BiK$_{2}$LiCl$_{6}$ (space group R3) | PBEsol+D3(BJ) (remark: doubtful) | theoretical direct gap E$_{g}$,dir 3.838 eV
ScVO4 (space group Cmcm) | DFT-HSE06 | theoretical direct gap E$_{g}$,dir 4.581 eV [measured: ScVO4 (I41/amd): optical gap 3.49 eV (77 K, lowest band of the luminescence excitation spectrum)]